1. rhombohedral ordered Ta<sub>0.4</sub>Nb<sub>0.6</sub>C (R-3m, no. 166): PET-OMat-S (machine-learned potential) atomic volume 11.4 Å3/atom
2. rhombohedral Tl<sub>3</sub>AsO<sub>3</sub> (R3m, no. 160): TPSS atomic volume 21.3 Å3/atom
3. rhombohedral InGaO<sub>3</sub> (R3c, no. 161): PBEsol atomic volume 11.1 Å3/atom [experimental value: InGaO3 (P63/mmc): volume 11.42 Å³/atom (diffraction)]
4. rhombohedral ordered InP<sub>0.4</sub>As<sub>0.4</sub>Sb<sub>0.2</sub> (R3m, no. 160): GFN1-xTB (tight binding) atomic volume 28.5 Å3/atom
5. trigonal Mo<sub>3</sub>Nb<sub>3</sub>Al<sub>2</sub>C<sub>4</sub> (P-3m1, no. 164), -1% uniaxial deformation along [11-20]: LAK atomic volume 13.2 Å3/atom
6. SnGeSi2O8 (Immm), +1% uniaxial strain along [100]: CHGNet 0.3.0 (machine-learned potential) atomic volume 9.5 Å3/atom
7. cubic TaRu<sub>3</sub> (Pm-3m, no. 221): MS2 atomic volume 14.4 Å3/atom
8. rhombohedral ordered In<sub>0.25</sub>Al<sub>0.75</sub>P<sub>0.5</sub>As<sub>0.5</sub> (R3m, no. 160), -2.25% biaxial strain parallel to (0001): PBEsol atomic volume 22.1 Å3/atom
9. rhombohedral ScSbSe<sub>2</sub>Te (R3m, no. 160), +1.5% uniaxial deformation along [1-100]: MACE-MPA-0+D3(BJ) (machine-learned potential) atomic volume 26.4 Å3/atom
10. L12 MgAg<sub>3</sub> (Pm-3m, no. 221): MACE-MPA-0 (machine-learned potential) atomic volume 18.1 Å3/atom [experimental value: volume 17.34 Å³/atom (diffraction)]
11. tetragonal Ti<sub>3</sub>SnS<sub>8</sub> (P-4m2, no. 115), at 20 GPa: GFN1-xTB (tight binding) (remark: doubtful: it relaxed to a cell whose proportions differ from the given one's by over 8%) atomic volume 14.7 Å3/atom
12. monoclinic Y<sub>2</sub>GeSiO<sub>7</sub> (Cm, no. 8), -1.5% uniaxial deformation along [001]: PBE atomic volume 13.9 Å3/atom
13. rocksalt PbSe (Fm-3m, no. 225), +1.6% uniaxial deformation along [110]: LDA atomic volume 27.2 Å3/atom [experimental value: unstrained PbSe (Fm-3m): volume 28.71 Å³/atom (diffraction)]
14. HfSi4C3Ge2 (I-4m2), -2% uniaxial strain along [001]: PBEsol atomic volume 14.8 Å3/atom
15. trigonal MgZn<sub>2</sub>O<sub>3</sub> (P3m1, no. 156), -1.5% biaxial strain parallel to (0001): PBE atomic volume 12.1 Å3/atom
16. wurtzite ZnO (P63mc): r2SCAN atomic volume 11.9 Å3/atom [experimental value: volume 11.90 Å³/atom (293 K, diffraction)]
17. orthorhombic AlIn<sub>5</sub>N<sub>6</sub> (Amm2, no. 38), at 1 GPa: rev-vdW-DF2 atomic volume 15.3 Å3/atom
18. GaAlP2 (Cm): PBE atomic volume 20.9 Å3/atom
19. Ge: RPBE atomic volume 24.6 Å3/atom [experimental value: volume 22.64 Å³/atom (298 K, diffraction)]
20. orthorhombic KAsO<sub>2</sub> (Pbcm, no. 57): PW91 atomic volume 19.4 Å3/atom [experimental value: volume 18.03 Å³/atom (diffraction)]
21. monoclinic ordered PtPdSi<sub>0.5</sub>Ge<sub>1.5</sub> (Pm, no. 6): MACE-MPA-0 (machine-learned potential) atomic volume 16.2 Å3/atom
22. hexagonal Eu<sub>3</sub>Nd<sub>2</sub>Sb<sub>3</sub> (P6<sub>3</sub>/mcm, no. 193): PBE+U atomic volume 33.2 Å3/atom
23. MoPAs (Cm), +0.8% uniaxial strain along [100]: SevenNet-0 (machine-learned potential) atomic volume 15.9 Å3/atom
24. orthorhombic RhGe, +0.8% uniaxial deformation along [100]: PBEsol atomic volume 14.8 Å3/atom [experimental value: unstrained RhGe (Pnma): volume 15.01 Å³/atom (diffraction)]